Calculated properties

Within r²SCAN and r²SCAN+rVV10, triclinic PdK₄P₂S₈ (P1̄) is found to have an electronic permittivity of 3.98, an ionic permittivity of 3.12, a refractive index of 1.99, a birefringence of 0.289, a reflectance below the gap of 0.110 and an electronic polarisability of 45.2 Å³ per formula unit.
orthorhombic ScLa₂SbO₇ (Imma) was studied in DFT-r2SCAN, where its electronic permittivity equals 4.22, its ionic permittivity equals 15.6, its refractive index equals 2.05, its birefringence equals 0.014, its reflectance below the gap equals 0.119 and its electronic polarisability equals 18.8 Å³ per formula unit.
hexagonal CrLiRbO₄ (P6₃) was studied in DFT-HSE06, where its electronic permittivity equals 2.63, its refractive index equals 1.62, its birefringence equals 0.003, its reflectance below the gap equals 0.056 and its electronic polarisability equals 9.62 Å³ per formula unit.
Within DFT-r2SCAN, orthorhombic Li₂C₂ (Immm) is found to have an electronic permittivity of 3.14, an ionic permittivity of 2.96, a refractive index of 1.77, a birefringence of 0.218, a reflectance below the gap of 0.077 and an electronic polarisability of 4.63 Å³ per formula unit.
orthorhombic SiSeS (Ima2) was studied in DFT-HSE06, where its electronic permittivity equals 4.23, its refractive index equals 2.06, its birefringence equals 0.379, its reflectance below the gap equals 0.119 and its electronic polarisability equals 9.76 Å³ per formula unit.
tetragonal Ba₂SeS (I4₁/amd) was studied in r²SCAN and r²SCAN+rVV10, where its electronic permittivity equals 4.61, its ionic permittivity equals 7.98, its refractive index equals 2.15, its birefringence equals 0.000, its reflectance below the gap equals 0.133 and its electronic polarisability equals 17.9 Å³ per formula unit.
Within r²SCAN+rVV10 and PBEsol+U, rhombohedral UAgBa₃S₆ (R3̄c) is found to have an electronic permittivity of 6.40, an ionic permittivity of 8.95, a refractive index of 2.53, a birefringence of 0.113, a reflectance below the gap of 0.188 and an electronic polarisability of 45.9 Å³ per formula unit.
monoclinic VTiO₄ (Cm) was studied in DFT-HSE06, where its electronic permittivity equals 5.42, its refractive index equals 2.33, its birefringence equals 0.274, its reflectance below the gap equals 0.159 and its electronic polarisability equals 9.64 Å³ per formula unit.
double perovskite RuHoSr₂O₆ was studied in DFT-HSE06, where its electronic permittivity equals 4.82, its refractive index equals 2.19, its birefringence equals 0.017, its reflectance below the gap equals 0.140 and its electronic polarisability equals 18.2 Å³ per formula unit.
rhombohedral Sn₂In₃AgS₈ (R3m) was studied in DFT-HSE06, where its electronic permittivity equals 8.23, its refractive index equals 2.87, its birefringence equals 0.336, its reflectance below the gap equals 0.233 and its electronic polarisability equals 56.3 Å³ per formula unit.
trigonal IrCoBaO₆ (P312) was studied in DFT-HSE06, where its electronic permittivity equals 7.33, its refractive index equals 2.71, its birefringence equals 0.972, its reflectance below the gap equals 0.212 and its electronic polarisability equals 20.5 Å³ per formula unit.
Within DFT-HSE06, tetragonal GeO₂ (I4̄m2) is found to have an electronic permittivity of 2.41, a refractive index of 1.55, a birefringence of 0.002, a reflectance below the gap of 0.047 and an electronic polarisability of 3.92 Å³ per formula unit. Measurements on GeO2 (P42/mnm) find an electronic permittivity of 4.4 (along c). Measurements on GeO2 (hexagonal, P3121) find a size of the birefringence of 0.04. Measurements on GeO2 (quartz, P3121) find a refractive index of 1.735.